Calculated properties

Crystal	Symmetry	Case	Theory	Result	measured
Fe3S4	P63/m	-	DFT-r2SCAN	density of states within about 0.4 eV of the Fermi level 0.884 states/eV per atom; spin polarisation near the Fermi level -1.64 %; largest spin moment on one atom 3.223 μB	Fe3S4 (Fd-3m): ordered moment = 3.25 μB (for Fe, 10 K, neutron powder diffraction)
yttrium antimonide (Y2Sb)	I4/mmm, No. 139	(100) face, 8.7 Å thick layer	DFT-HSE06	work function 3.20 eV	-